Simulation summary

Task: estimate the DD-r2SCANH result for HgK<sub>2</sub>GeI<sub>6</sub> (space group R3) (remark: doubtful: the step to a band edge, which was taken from another method's bands, may not hold here).
Answer: theoretical widest gap near the Fermi level 3.968 eV and theoretical gap between filled and empty levels 3.968 eV

Q: What does hybrid DFT (HSE06) give for Sb incorporated on the Bi sublattice in BiInRbH (space group R3m) (1 out of 8)?
A: The theoretical widest gap near the Fermi level is 0.457 eV and the theoretical gap between filled and empty levels is 0.457 eV.

Q: What does rev-vdW-DF2 give for Pb<sub>7</sub>S<sub>2</sub>Se<sub>3</sub>Te<sub>2</sub> (space group P-1)?
A: The theoretical widest gap near the Fermi level is 0.463 eV and the theoretical gap between filled and empty levels is 0.463 eV.

Q: What does DFT-LDA give for an isolated sheet of ZrBrCl?
A: The theoretical widest gap near the Fermi level is 1.038 eV and the theoretical gap between filled and empty levels is 1.038 eV.

Task: estimate the hybrid DFT (HSE06) result for SnPb<sub>2</sub>CaTe<sub>4</sub> (space group P2/m).
Answer: theoretical widest gap near the Fermi level 0.928 eV and theoretical gap between filled and empty levels 0.928 eV

Q: What does DD-RSH-CAM give for Sr4Hf3TiO12 (space group P-1)?
A: The theoretical widest gap near the Fermi level is 5.809 eV and the theoretical gap between filled and empty levels is 5.809 eV.

Q: What does SOGGA11-X give for Pt substituting for Si in stishovite (SiO2) (space group P42/mnm) (1 in 16)?
A: The theoretical widest gap near the Fermi level is 7.552 eV and the theoretical gap between filled and empty levels is 7.552 eV.
As measured, undoped SiO2 (P42/mnm) has an optical gap of 8.75 eV (single crystal, 290 K, optical absorption threshold).

Q: What does sX-LDA give for stannite-type CZTS?
A: The theoretical widest gap near the Fermi level is 1.349 eV and the theoretical gap between filled and empty levels is 1.349 eV.

Q: What does DSH give for Ge incorporated on the O sublattice (next to 1 Sn and 2 Ti) in TiSn<sub>2</sub>O<sub>4</sub> (space group P4<sub>2</sub>/mbc) (1 out of 16)?
A: The theoretical widest gap near the Fermi level is 1.445 eV and the theoretical gap between filled and empty levels is 1.445 eV.
As measured, undoped TiSn2O4 (P42/mbc) has a band gap of 1.5 eV (powder, surface photovoltage spectroscopy).

Q: What does r2SCAN+rVV10+SOC give for Pb substituting for Ge in chalcopyrite ZnGeP2 (space group I-42d) (25% Pb)?
A: The theoretical widest gap near the Fermi level is 0.872 eV and the theoretical gap between filled and empty levels is 0.872 eV.
Measurements on undoped ZnGeP2 (chalcopyrite, I-42d) find a band gap of 2.2 eV (0 K, direct).

Q: What does hybrid DFT (HSE06) give for a neutral vacancy on the Si sublattice (site 2 of 2) in a sheet of silicon diarsenide (48 atoms per supercell) (remark: doubtful)?
A: The theoretical widest gap near the Fermi level is 0.935 eV and the theoretical gap between filled and empty levels is 0.935 eV.

Task: estimate the optB88-vdW result for P incorporated on the S sublattice (site 1 of 2) in Ga<sub>3</sub>In<sub>3</sub>S<sub>2</sub>Te<sub>4</sub> (space group Cm) (1 out of 6).
Answer: theoretical widest gap near the Fermi level 0.633 eV and theoretical gap between filled and empty levels 0.000 eV

Task: estimate the hybrid DFT (HSE06) result for an isolated sheet of In<sub>3</sub>BiTe<sub>6</sub>.
Answer: theoretical widest gap near the Fermi level 0.570 eV and theoretical gap between filled and empty levels 0.570 eV

Q: What does AM05 give for a neutral vacancy on the Cd sublattice (site 1 of 2) in CdNaSbS<sub>3</sub> (space group C2/c) (24 atoms per supercell)?
A: The theoretical widest gap near the Fermi level is 1.136 eV and the theoretical gap between filled and empty levels is 0.000 eV.

Task: estimate the hybrid DFT (HSE06) result for wurtzite magnesium selenide (space group P6<sub>3</sub>mc).
Answer: theoretical widest gap near the Fermi level 3.676 eV and theoretical gap between filled and empty levels 3.676 eV
Measurements on MgSe (zinc blende, F-43m) find a band gap of 4.05 eV (300 K).

Task: estimate the BEEF-vdW result for a neutral S vacancy (site 3 of 3) in Cd8S3Se5 (space group P3m1) (48-atom cell).
Answer: theoretical widest gap near the Fermi level 0.864 eV and theoretical gap between filled and empty levels 0.864 eV

Q: What does DFT (r2SCAN) give for cadmium titanate (space group Pmc2<sub>1</sub>)?
A: The theoretical widest gap near the Fermi level is 2.828 eV and the theoretical gap between filled and empty levels is 2.828 eV.
In the lab, CdTiO3 (Pnma) shows a band gap of 2.8 eV (powder, diffuse reflectance).

Task: estimate the hybrid DFT (HSE06) result for Ni substituting for Co in Pb2CoTeO6 (space group C2/m) (1 in 4).
Answer: theoretical widest gap near the Fermi level 3.028 eV, theoretical gap between filled and empty levels 3.028 eV, net spin moment of the cell 11 μB and largest spin moment on one atom 2.701 μB

Task: estimate the DFT (PBEsol) result for Si substituting for B in BaBOF3 (space group P21/c) (1 in 8).
Answer: theoretical widest gap near the Fermi level 3.406 eV and theoretical gap between filled and empty levels 1.216 eV

Q: What does SCAN+rVV10 give for Fe incorporated on the Ag sublattice in chalcopyrite silver aluminum telluride (1 out of 8)?
A: The theoretical widest gap near the Fermi level is 0.653 eV and the theoretical gap between filled and empty levels is 0.653 eV.
As measured, undoped AgAlTe2 (I-42d) has a band gap of 2.3 eV.

Q: What does HSE06+D3(BJ) give for Mn substituting for Ge in GeS2 (space group P42/nmc) (1 in 8)?
A: The theoretical widest gap near the Fermi level is 1.065 eV, the theoretical gap between filled and empty levels is 0.000 eV, the net spin moment of the cell is 3 μB and the largest spin moment on one atom is 3.979 μB.
Experiment gives undoped GeS2 (phase not stated) a band gap of 3.4 eV.

Q: What does mBEEF give for the neutral Se self-interstitial in TiHf<sub>4</sub>S<sub>4</sub>Se<sub>6</sub> (space group P3m1) (45 atoms per supercell)?
A: The theoretical widest gap near the Fermi level is 0.290 eV and the theoretical gap between filled and empty levels is 0.290 eV.

Q: What does DFT (PBEsol) give for a neutral vacancy on the O sublattice (site 6 of 8) in Zn<sub>3</sub>Cd<sub>2</sub>Mg<sub>3</sub>O<sub>8</sub> (space group P3m1) (64 atoms per supercell)?
A: The theoretical widest gap near the Fermi level is 0.316 eV and the theoretical gap between filled and empty levels is 0.316 eV.

Q: What does revM11 give for Pb incorporated on the Sc sublattice in AlScY<sub>2</sub>O<sub>6</sub> (space group R-3) (1 out of 4) (remark: doubtful)?
A: The theoretical widest gap near the Fermi level is 6.167 eV.